Calculated properties

| Crystal | Space group | System | lab value | Method | Remark | Result |
|---|---|---|---|---|---|---|
| BaAl2O4 | Ama2 | neutral Ba monovacancy, 42-atom cell | BaAl2O4 (P63): optical gap 6.5 eV (roughly, at 10 K, by ultraviolet excitation spectroscopy, on a powder) | HSE06 | - | calculated widest gap near the Fermi level 5.130 eV; calculated gap between filled and empty levels 0.335 eV; net spin moment of the cell 2 μB; largest spin moment on one atom 0.434 μB |
| Cd4HfSnO8 | P2/m | neutral O vacancy (next to 4 Cd and 1 Sn), 28-atom cell | - | r2SCAN | - | calculated widest gap near the Fermi level 0.790 eV; calculated gap between filled and empty levels 0.790 eV |
| RaSr2F6 | I4/mmm | neutral H at an interstitial site, 36-atom cell | - | r²SCAN+D4 | - | calculated widest gap near the Fermi level 3.749 eV; calculated gap between filled and empty levels 3.749 eV |
| chalcopyrite CuAlSe2 | - | Ag substituting for Cu, 25% Ag | undoped CuAlSe2 (I-42d): band gap 2.67 eV (direct) | vdW-DF3-opt2 | - | calculated widest gap near the Fermi level 0.827 eV; calculated gap between filled and empty levels 0.827 eV |
| BaAs2Te2Se6 | P-1 | - | - | HSE06 | - | calculated widest gap near the Fermi level 0.964 eV; calculated gap between filled and empty levels 0.964 eV |
| BeCdGe2As4 | I-4 | Si substituting for Ge (site 1 of 2), 1 in 10 | - | DSH | - | calculated widest gap near the Fermi level 1.121 eV; calculated gap between filled and empty levels 1.121 eV |
| ZrPtS3Se | P3m1 | Cl substituting for S (site 3 of 3), 1 in 12 | - | r²SCAN+D3(BJ) | - | calculated widest gap near the Fermi level 0.510 eV; calculated gap between filled and empty levels 0.000 eV |
| Na10SrSn12 | I-43m | Pb substituting for Sn, 1 in 24 | - | optB88-vdW | - | calculated widest gap near the Fermi level 0.667 eV; calculated gap between filled and empty levels 0.667 eV |
| K2MgC2O6 | R-3m | Ag substituting for Mg, 1 in 4 | - | SOGGA | doubtful: the moment doesn't fit the electron count, so bands are partly filled on this k-mesh | calculated widest gap near the Fermi level 3.826 eV; calculated gap between filled and empty levels 0.000 eV |
| delafossite CuGaO2 | - | Ag substituting for Cu, 25% Ag | undoped CuGaO2 (R-3m): band gap 2.55 eV (powder, optical absorption) | DD-RSH-CAM | - | calculated widest gap near the Fermi level 2.942 eV; calculated gap between filled and empty levels 2.942 eV |
| Ga3Al3N4P2 | P-4m2 | - | - | HSE06 | - | calculated widest gap near the Fermi level 1.295 eV; calculated gap between filled and empty levels 1.295 eV |
| Mg3Cd2Zn3S8 | Pm | In substituting for Mg (site 3 of 3), 1 in 6 | - | HSE06 | doubtful | calculated widest gap near the Fermi level 2.049 eV; net spin moment of the cell 0.500 μB; largest spin moment on one atom 0.134 μB |
| GaAl5P6 | P31m | - | - | PBEsol | - | calculated widest gap near the Fermi level 1.614 eV; calculated gap between filled and empty levels 1.614 eV |
| PtS | P42/m | - | PtS (tetragonal, B17, P42/mmc): band gap 0.64 eV (polycrystal, thermal gap, p-type) | mBJ | - | calculated widest gap near the Fermi level 0.514 eV; calculated gap between filled and empty levels 0.514 eV |
| ordered Ba0.25Sr0.75S | Cmmm | neutral Ba-on-Sr antisite defect (site 2 of 2), 48-atom cell | - | r²SCAN+D3(BJ)-ATM | - | calculated widest gap near the Fermi level 2.711 eV; calculated gap between filled and empty levels 2.711 eV |
| Ba2LuBiO6 | C2/m | - | - | HSE06 | - | calculated widest gap near the Fermi level 3.562 eV; calculated gap between filled and empty levels 3.562 eV |
| Mg3Sn5O8 | P4mm | - | - | r²SCAN+rVV10 | - | calculated widest gap near the Fermi level 1.252 eV; calculated gap between filled and empty levels 1.252 eV |
| BaZrAs2O8 | C2/m | - | - | HSE06 | - | calculated widest gap near the Fermi level 5.810 eV; calculated gap between filled and empty levels 5.810 eV |
| BiSb5Te9 | P3m1 | neutral Bi-on-Sb antisite defect (site 1 of 5), 45-atom cell | - | SCAN0 | - | calculated widest gap near the Fermi level 1.034 eV; calculated gap between filled and empty levels 1.034 eV |
| ramsdellite-type TiO2 | - | Ca substituting for Ti, 12.5% Ca | undoped TiO2 (phase not stated): band gap 3.0 eV (bulk) | DD-PBE0 | doubtful | calculated widest gap near the Fermi level 2.110 eV |
| Cs2Ba3Cu2Sb2S10 | P-1 | - | - | M05-2X | - | calculated widest gap near the Fermi level 5.295 eV; calculated gap between filled and empty levels 5.295 eV |
| Rb3SbF6 | R3 | Sn substituting for Sb, 1 in 4 | - | RS-DDH | doubtful | calculated widest gap near the Fermi level 3.673 eV |
| Hg2Zn3Se5 | Cm | - | - | HSE06 | - | calculated widest gap near the Fermi level 1.099 eV; calculated gap between filled and empty levels 1.099 eV |
| In2Al2P3As | Fmm2 | Si substituting for Al, 1 in 8 | - | HSE06 | - | calculated widest gap near the Fermi level 1.768 eV; calculated gap between filled and empty levels 0.000 eV |
| 1T-PtS2 | - | Sb substituting for S, 5.56% Sb | undoped PtS2 (P-3m1): band gap 0.7 eV (powder, quoted from Hulliger) | HSE06 | - | calculated widest gap near the Fermi level 0.405 eV; calculated gap between filled and empty levels 0.000 eV |
| Bi3SbTe6 | P21/m | - | - | HSE06 | - | calculated widest gap near the Fermi level 0.922 eV; calculated gap between filled and empty levels 0.922 eV |
| In3Ga2P4As | I-4m2 | Si substituting for As, 1 in 5 | - | HSE06 | doubtful: the moment doesn't fit the electron count, so bands are partly filled on this k-mesh | calculated widest gap near the Fermi level 1.214 eV; calculated gap between filled and empty levels 0.000 eV; net spin moment of the cell 0.506 μB; largest spin moment on one atom 0.102 μB |
| Bi2O2Se | I4/mmm | - | - | TM | - | calculated widest gap near the Fermi level 0.541 eV; calculated gap between filled and empty levels 0.541 eV |
| Cd4ZnS5 | I-4 | Br substituting for S (next to 4 Cd), 1 in 15 | - | HSE06 | - | calculated widest gap near the Fermi level 2.112 eV; calculated gap between filled and empty levels 0.000 eV |
| Ca2HgBr6 | C2/m | - | - | r²SCAN+D3(BJ) | - | calculated widest gap near the Fermi level 2.378 eV; calculated gap between filled and empty levels 2.378 eV |
| PbSnS2 | R-3m | - | PbSnS2 (Pnma): optical gap 1.05 eV | HSE06 | - | calculated widest gap near the Fermi level 0.204 eV; calculated gap between filled and empty levels 0.204 eV |
| MgAl2Se4 | I-4 | neutral Se monovacancy, 56-atom cell | - | HSE06 | - | calculated widest gap near the Fermi level 3.226 eV; calculated gap between filled and empty levels 3.226 eV |